Simulation summary

TaNi5 (F-43m) by SevenNet-0 (machine-learned potential) -> longitudinal wave speed cL in a polycrystal 5.253 km s⁻¹, vt (polycrystal) 2.445 km s⁻¹, Debye temperature ΘD from the average sound velocity 359.4 K
MgScCu4 (F-43m) by PET-OMat-S (machine-learned potential) -> longitudinal wave speed cL in a polycrystal 5.031 km s⁻¹, vt (polycrystal) 2.673 km s⁻¹, Debye temperature ΘD from the average sound velocity 363.8 K
Li4AgAu3S4 (C2/m) by DFT-PBEsol -> longitudinal wave speed cL in a polycrystal 2.978 km s⁻¹, vt (polycrystal) 1.334 km s⁻¹, Debye temperature ΘD from the average sound velocity 169.2 K
CrSi2 (P4/mmm) by rVV10 (remark: not the ground state) -> longitudinal wave speed cL in a polycrystal 7.535 km s⁻¹, vt (polycrystal) 4.315 km s⁻¹, Debye temperature ΘD from the average sound velocity 593.9 K [expt.: CrSi2 (P6222): Debye temperature = 793 K (single crystal, from elastic constants, from the single-crystal elastic constants of Nakamura)]
Fe7Mn (Im-3m) by SevenNet-0 (machine-learned potential) -> longitudinal wave speed cL in a polycrystal 4.705 km s⁻¹, vt (polycrystal) 2.614 km s⁻¹, Debye temperature ΘD from the average sound velocity 387.2 K
Sc4P3S (Pm-3m) by DFT (r2SCAN) -> longitudinal wave speed cL in a polycrystal 7.718 km s⁻¹, vt (polycrystal) 4.645 km s⁻¹, Debye temperature ΘD from the average sound velocity 577.8 K
Ba4Cu3Au (P-6m2) by hybrid DFT (HSE06) -> longitudinal wave speed cL in a polycrystal 2.343 km s⁻¹, vt (polycrystal) 1.251 km s⁻¹, Debye temperature ΘD from the average sound velocity 123.4 K
La2AgIn3 (Cm) by DFT-PBEsol -> longitudinal wave speed cL in a polycrystal 3.759 km s⁻¹, vt (polycrystal) 2.114 km s⁻¹, Debye temperature ΘD from the average sound velocity 235.6 K
LaYP2 (P4/mmm) by DFT (r2SCAN) -> longitudinal wave speed cL in a polycrystal 5.710 km s⁻¹, vt (polycrystal) 3.393 km s⁻¹, Debye temperature ΘD from the average sound velocity 380.0 K
HfV3C4 (Pm-3m) by PET-OMAD-S (machine-learned potential) -> longitudinal wave speed cL in a polycrystal 7.881 km s⁻¹, vt (polycrystal) 4.543 km s⁻¹, Debye temperature ΘD from the average sound velocity 704.3 K
Li2HF (C2/m) by DFT (LDA) -> longitudinal wave speed cL in a polycrystal 8.387 km s⁻¹, vt (polycrystal) 5.298 km s⁻¹, Debye temperature ΘD from the average sound velocity 876.1 K
RhCoP (F-43m) by MACE-MPA-0 (machine-learned potential) -> longitudinal wave speed cL in a polycrystal 6.359 km s⁻¹, vt (polycrystal) 3.176 km s⁻¹, Debye temperature ΘD from the average sound velocity 454.0 K